When a strontium-on-neodymium substitution (SrNd) in rhombohedral LaNdH$_{6}$ (R-3m, No. 166) (on 1 of 4 sublattice sites) is calculated with DFT (LDA), the energy of substitution is 0.8 eV.

When monoclinic Cd$_{2}$P$_{3}$Cl (C2/c, No. 15) is calculated with HSE06@PBE, the computed energy gap is 1.8 eV. Experimentally, it has a band gap of 1.87 eV (powder).

When the (11-20) face of trigonal ordered Mg$_{0.5}$Cd$_{0.25}$Zn$_{0.25}$O (P3m1, No. 156) (8.4 Å thick) is calculated with DFT-HSE06, the computed energy gap is 3.0 eV.

When a neutral carbon monovacancy (VC) in rhombohedral HfNbCN (R3m, No. 160) (periodic cell with 28 atoms) is calculated with DFT (LDA), the DOS within ~0.4 eV of E$_{F}$ is 0.353 states/eV per atom.

We ran DFT-PBE on rhombohedral MgTiO$_{3}$ (R32, No. 155) and found that its computed energy gap is 2.9 eV. As measured, MgTiO3 (R-3) has a band gap of 3.7 eV (298 K).

When a tellurium-on-arsenic substitution (TeAs) (next to 4 In) in trigonal In$_{5}$AlP$_{4}$As$_{2}$ (P3m1, No. 156) (on 1 of 8 sublattice sites) is calculated with DFT-r2SCAN (remark: doubtful), the energy of substitution is 0.9 eV.

When cubic CoNiSi (F-43m, No. 216) is calculated with DFT-PBE, the volume is 13 Å³/atom.

We ran HSE06@PBE on an arsenic-on-antimony substitution (AsSb) (next to 4 Ga) in orthorhombic Ga$_{3}$Al$_{3}$P$_{4}$Sb$_{2}$ (Pmm2, No. 25) (on 1 of 4 sublattice sites) and found that its computed largest spacing between adjacent energy levels near the Fermi level is 1.432 eV and its computed gap between the highest occupied and lowest unoccupied levels is 1.432 eV.

We ran r²SCAN+rVV10 on a fluorine-on-boron substitution (FB) (site 2 of 2) in orthorhombic ThCr$_{2}$B$_{6}$ (Immm, No. 71) (doped with 8.33% fluorine) and found that its DOS within ~0.4 eV of E$_{F}$ is 0.422 states/eV per atom.

We ran DFT-PBEsol on the (11-20) face of rhombohedral ordered GaP$_{0.25}$As$_{0.75}$ (R3m, No. 160) (4.0 Å thick) and found that its valence band maximum below the vacuum level is 5.3 eV.

We ran HSE06@PBE on the (11-20) surface of InGaAlN3 (P3m1) (6.5 Å film) and found that its electron affinity χ is 4.1 eV.

When a (11-20)-oriented slab of BeZrB (approximately 8 Å thick, indexed in the ordered unit cell, with Ti on the outermost Be sites) is calculated with DFT-PBEsol, the workfunction is 3.6 eV.

We ran DFT-PBEsol on a neutral potassium monovacancy (VK) (site 1 of 3) in monoclinic K$_{6}$Si$_{2}$O$_{7}$ (P2$_{1}$/c, No. 14) (30-atom supercell, elemental reference states) (remark: doubtful: it includes the strain energy of another functional's geometry) and found that its ΔE$_{f}$ is 3.7 eV.

We ran r²SCAN+D3(BJ) on the (11-20) face of rhombohedral KYS$_{2}$ (R-3m, No. 166) (10.1 Å thick) and found that its valence band maximum below the vacuum level is 4.7 eV.

We ran HSE06@PBE on the (110) face of B2 CsI (13.2 Å thick) and found that its computed minimum direct band gap is 4.231 eV. Measurements on bulk CsI (B2 (CsCl-type), Pm-3m) find a band gap of 6.3 eV.

We ran DFT-PBE on Ga8P5N3 (I4/mmm) and found that its crystal density is 5.362 g/cm^3, its average nearest-neighbor distance ⟨d$_{NN}$⟩ is 2.373 Å, its cell length a is 6.922 Å, its lattice constant c is 9.755 Å, its mean interatomic distance between nitrogen and its 6 nearest neighbouring atoms is 2.394 Å and its mean interatomic distance between phosphorus and its 6 nearest neighbouring atoms is 2.480 Å.